Simulation summary

- AsCa4Sn (space group I4mm, tetragonal): PBE+D3 (remark: without LO-TO splitting) highest-frequency Γ mode without LO–TO splitting 234 1/cm
- W2MoO9 (space group Cmmm), +2% uniaxial strain along [010], other dimensions held: GGA-PBEsol E_strained − E_unstrained 6.434 meV per atom, σ_uniaxial (tensile > 0) 7.176 GPa
- PdPtS2Se2, 2D form, +0.75% uniaxial strain along the shortest lattice vector: GGA-PBE electron affinity 4.25 eV
- diplatinum silicide (Pt2Si) (space group P63/mmc, hexagonal), pressurized to 20 GPa: r2SCAN meta-GGA D(E) averaged from about 0.2 eV below to about 0.2 eV above E_F 0.420 states/eV per atom
- LaNbO8Si2 (space group I-4m2, tetragonal): MACE-MPA-0+D3(BJ) (machine-learned potential) compression modulus 175 GPa
- CdO6Pb5, 2D form, in-plane uniaxial ε = +0.5%, ⊥ shortest lattice translation: GGA-PBEsol lattice constant a 4.242 Å, unit-cell parameter b 11.54 Å, mean distance to the closest neighbouring atom 2.250 Å, vertical distance between the top and bottom atoms 2.494 Å, min. Pb–1NN distance 2.274 Å, d_max from Pb to its first coordination shell 2.370 Å
- bismuth niobate (BiNbO4) (space group I-4m2, tetragonal), pressurized to 5 GPa: SevenNet-l3i5 (machine-learned potential) mean atomic volume 15.8 Å^3/atom [experiment: BiNbO4 (P-1) at ambient pressure: volume 13.55 Å³/atom (diffraction)]
- fluorite-type ScH2 (space group Fm-3m), +1% biaxial strain in the (001) plane: TPSS D(E) averaged from about 0.2 eV below to about 0.2 eV above E_F 0.234 states/eV per atom, Fermi velocity averaged over the Fermi surface 5.696 10⁵ m/s
- CaCd3Zn2O6 (space group P3m1): GGA-PBE mean atomic volume 15.6 Å^3/atom
- N2OSiZr (space group Cc, monoclinic): rev-vdW-DF2 effective mass of electrons 2.44 m_e
- Pb4Se5Sn (space group I4/mmm, tetragonal), under uniaxial strain of +1.6% in the [001] direction: PET-OMAD-S (machine-learned potential) E_strained − E_unstrained 2.533 meV per atom, σ_uniaxial (tensile > 0) 1.763 GPa
- ordered W0.25Mo0.75S2 (space group P-6m2, hexagonal), +2% equibiaxial strain in (0001), other strain components zero: GFN1-xTB (tight binding) (remark: doubtful: it relaxed to a cell whose proportions differ from the given one's by over 8%) calculated VBM–CBM gap 0.31 eV
- bismuth scandate (BiScO3) (space group R3m, rhombohedral): GGA-PBE mean atomic volume 15.1 Å^3/atom [experiment: BiScO3 (C2): volume 13.73 Å³/atom (diffraction)]
- ReS3SeSn (space group P3m1, trigonal): PET-OMat-S (machine-learned potential) (remark: doubtful: it includes the strain energy of another functional's geometry) formation energy from the elements -0.16 eV per atom
- Co4Ni3Si4V (space group Pm, monoclinic): GGA-PBEsol crystal density 7.420 g/cm³, mean distance to the closest neighbouring atom 2.303 Å, lattice constant a 4.922 Å, unit-cell parameter b 3.653 Å, lattice parameter c 7.173 Å, ∠(a, c) of the conventional cell 93.61 °
- ClISc2Te2 (space group P3m1, trigonal): PET-OMAD-S+D3(BJ) (machine-learned potential) elastic stiffness constant C44 16.18 GPa, ν_VRH 0.247
- Ge5Si9 (space group R3m), -1.5% uniaxial strain along [0001]: DFT-LDA calculated lowest direct bandgap 0.751 eV
- Ag2Al5Co (space group P-3m1, trigonal), under uniaxial strain of +0.8% in the [0001] direction: GGA-PBE mean atomic volume 15.7 Å^3/atom
- tin monoxide (SnO) (space group Cmc21, orthorhombic), pressurized to 4 GPa: DFT-LDA (remark: doubtful) calculated VBM–CBM gap 0.83 eV [experiment: SnO (P4/nmm) at ambient pressure: band gap 0.7 eV (indirect, optical absorption)]
- AgCuSe (space group P4/nmm), +0.5% uniaxial strain along [110]: PET-OMAD-S (machine-learned potential) E_strained − E_unstrained 0.039 meV per atom, σ_uniaxial (tensile > 0) 0.138 GPa
- RuNiSi4 (space group R-3m): GGA-PBE mean atomic volume 14.3 Å^3/atom
- Cd2Te3Zn (space group P-3m1, trigonal): GGA-PBE D(E) averaged from about 0.2 eV below to about 0.2 eV above E_F 0.460 states/eV per atom
- Li4Sr (space group P63/mmc, hexagonal): GGA-PBE formation energy from the elements 0.00 eV per atom
- ordered Ta0.25Nb0.75N (space group P3m1, trigonal): MACE-MPA-0 (machine-learned potential) mean atomic volume 12.9 Å^3/atom